Simulation summary

Within PBEsol, cubic cadmium sulfide (CdS) (F-43m, cubic) (with the lattice vectors of CdSe) is found to have an isotropic Poisson ratio (VRH) of 0.246, a polycrystalline longitudinal sound velocity of 3.695 km/s, a transverse acoustic velocity v_T in polycrystalline form of 2.144 km/s and a Debye temperature Θ_D from the average sound velocity of 232.7 K. In the lab, unstrained CdS (P63mc) shows a Poisson's ratio of 0.364 (isotropic average of measured elastic constants), a transverse speed of sound of 1.8 km/s (300 K) and a Debye temperature of 219 K. In the lab, unstrained CdS (hexagonal, point group 6mm, P63mc) shows a longitudinal speed of sound of 4500 m/s (single crystal, extensional mode).
Within PBEsol, galena (lead sulfide) is found to have an isotropic Poisson ratio (VRH) of 0.268, a polycrystalline longitudinal sound velocity of 3.659 km/s, a transverse acoustic velocity v_T in polycrystalline form of 2.061 km/s and a Debye temperature Θ_D from the average sound velocity of 231.5 K. In the lab, PbS (Fm-3m) shows a Poisson's ratio of 0.28 (300 K, ultrasonic pulse-echo), a longitudinal speed of sound of 3450 m/s, or 3.45 km/s (300 K, ultrasonic pulse-echo), a transverse speed of sound of 1840 m/s (cubic, 298 K) and a Debye temperature of 229 K (from elastic constants).